Calculated properties

Task: estimate the DFT (LDA) result for a (110)-cut slab of GaSb (with a thickness of about 9 Å).
Answer: electron affinity (EA) 4.27 eV

Task: estimate the r2SCAN+rVV10 result for a sheet of Sb2STe2 [R3m] (2 layers) (remark: doubtful).
Answer: electron affinity (EA) 5.36 eV

Task: estimate the PET-OMat-S+D3(BJ) (machine-learned potential) result for an Al_Ga center (4-fold site) in InGaO3 [P1, triclinic] (substitution level 1/6).
Answer: substitution energy -2.56 eV

When WS2 (R3m) is measured, the ionisation energy is 5.74 eV (film, 1 layer).
Task: estimate the HSE06@PBE result for a two-dimensional crystal of 2H-WS2 (5-layer slab).
Answer: ionization energy 5.33 eV

Task: estimate the PET-OMAD-S+D3(BJ) (machine-learned potential) result for ordered Sn0.5Si0.5O2 [Cmmm, orthorhombic].
Answer: atomic volume 9.8 A^3/atom

Task: estimate the HSE06@PBE result for the (010) In2AlP3 surface [Cc, monoclinic] (d_slab = 7.0 Å).
Answer: electron affinity (EA) 3.54 eV

Q: What does DFT-r2SCAN give for a Ge_Sb center in hexagonal NiSb (substitution level 1/16)?
A: The a-axis length is 3.911 angstrom, the unit-cell edge length c is 5.102 angstrom, the mean distance between the dopant and its 6 nearest neighbours is 2.531 angstrom and the ΔV_atom/V_atom is -1.294 %.

Q: What does PET-OMat-S (machine-learned potential) give for the (001) gamma-TeO2 surface [P2_12_12_1, orthorhombic] (d_slab = 13.2 Å)?
A: The surface energy per unit area is 0.45 J/m².

Task: estimate the DFT-PBEsol result for a neutral Ga interstitial in Ga2CS [R3m] (28-atom cell).
Answer: maximum atomic displacement in the host lattice 0.243 angstrom

Q: What does PBE+D3(BJ) give for the (11-20) ordered Mg0.5Zn0.5O surface [R-3m, rhombohedral] (d_slab = 7.6 Å) (remark: doubtful: it includes the strain energy of another functional's geometry)?
A: The surface energy per unit area is 2.46 J/m².

Task: estimate the AM05 result for a (010)-cut slab of Y3Sc2InN6 (film thickness ca. 7 Å, Miller indices {110} in the underlying tetragonal lattice, Ga substitution at the outermost Y positions).
Answer: WF 4.61 eV

Q: What does DFT-PBEsol give for CdGeN2 [P3m1, trigonal]?
A: The C33 is 318.5 GPa and the C44 is 40.97 GPa.

Q: What does DFT-r2SCAN give for B20 NiSi [P213]?
A: The density of states N(E) averaged over approximately E_F ± 0.2 eV is 0.310 states/eV per atom.

Task: estimate the DFT-PBE result for Ag2AlF5 [P4/mmm, tetragonal].
Answer: formation energy -2.17 eV/atom

Task: estimate the DFT-r2SCAN result for an Al_Pb center in A15 Nb3Pb (substitution level 1/8).
Answer: substitution energy -1.04 eV

Q: What does DFT-PBEsol give for the (11-20) HfZrCN surface [P3m1, trigonal] (d_slab = 8.0 Å)?
A: The surface energy per unit area is 3.09 J/m².